Computed values

TiMo3CN3 (P3m1), biaxially strained by -1.6% in the (0001) plane / LAK / calculated energy band gap 0.00 eV
delta′-NbN / LDA / volume 10.3 Å³ per atom; vs expt.: volume 10.55 Å³/atom (diffraction)
GaAs, biaxially strained by +2% in the (110) plane / PBE+D3 / lowest zone-center optical phonon frequency (negative if imaginary) 247.9 1/cm
Ga2Al3P5 (I-4m2), under an applied pressure of 6 GPa / PET-MAD-S 1.6 (machine-learned potential) / volume 19.1 Å³ per atom
WMo5Cr2N8 (Cm) / HSE06 / calculated energy band gap 0.00 eV
Mg2In2O5 (P6_3/mmc) / r2SCAN / volume 13.0 Å³ per atom
Ge9C (Imm2) / GFN1-xTB (tight binding) (remark: without LO-TO splitting) / maximum zone-center phonon frequency (no LO-TO splitting) 478 1/cm
Ti5SnN6 (C2/m), biaxially strained by +1.5% in the (001) plane / PBE / longest Ti–X distance (X = first-shell neighbor) 2.326 Å / out-of-plane strain normal to (001) -1.022 %
AgCu2Ge (Pm) / TPSS (remark: doubtful: it includes the strain energy of another functional's geometry) / formation energy from the elements 0.06 eV atom⁻¹
Li2SnMoO6 (R3) / MACE-MPA-0 (machine-learned potential) / volume 10.8 Å³ per atom
In2AlAs3 (P3m1) / r2SCAN / C33 124.3 GPa / C44 29.05 GPa / Poisson's ratio (Voigt–Reuss–Hill average) 0.276 / HV (empirical estimate) 5.015 GPa / isotropic aggregate VP 4.623 km/s / polycrystalline transverse sound velocity 2.571 km/s
CrTaN2 (R-3m) / r2SCAN / density of states within about 0.2 eV of the Fermi energy 0.489 states/eV per atom / Fermi-surface average of vF 4.863 10⁵ m/s / spin polarisation in the vicinity of the Fermi level 24.38 % / largest atomic spin magnetic moment 2.420 Bohr magnetons
WMoO6 (P2_1/m) / rev-vdW-DF2 / hole effective mass mh* harmonically averaged over directions 1.748 m0
BaCaLuAsO6 (P4_2/mmc) / PBE / volume 13.1 Å³ per atom
HfGeO4 (I-4m2) / PET-OMat-S (machine-learned potential) (remark: without LO-TO splitting) / maximum zone-center phonon frequency (no LO-TO splitting) 716 1/cm
half-Heusler MgCuSb (F-43m), -1.5% biaxial strain in the (001) plane / AM05 / lowest zone-center optical phonon frequency (negative if imaginary) 169.0 1/cm
SrPbTi2O6 (I-42m), biaxially strained by +4.5% in the (001) plane / PET-OMAD-S (machine-learned potential) / energy difference ΔE with respect to the unstrained lattice 42.68 meV per atom / mean biaxial stress (tension positive) 12.28 GPa
Bi2Te3, two-dimensional crystal, ε = +3% along the shortest lattice translation, zero transverse strain / PW91 / calculated energy band gap 0.84 eV
Au2PdIn (Pmmm) / PBE / volume 18.0 Å³ per atom
o-HfO2 (Pca2_1) / WC (remark: doubtful: it includes the strain energy of another functional's geometry) / total energy with respect to the Pbca structure 10.05 meV per atom
ScGaN2 (P3m1), biaxially strained by +4.5% in the (11-20) plane / WC / electron effective mass m* 0.20 m0
HfZrN2 (C2/m) / r2SCAN / volume 11.8 Å³ per atom
LaPd2Ga3 (P6/mmm), +2.4% biaxial strain in the (10-10) plane, other dimensions held / r2SCAN / density of states within about 0.2 eV of the Fermi energy 0.392 states/eV per atom / energy difference ΔE with respect to the unstrained lattice 16.72 meV per atom / mean biaxial stress (tension positive) 5.672 GPa
HfNb2N3 (P-3m1) / PBE / density of states within about 0.2 eV of the Fermi energy 0.425 states/eV per atom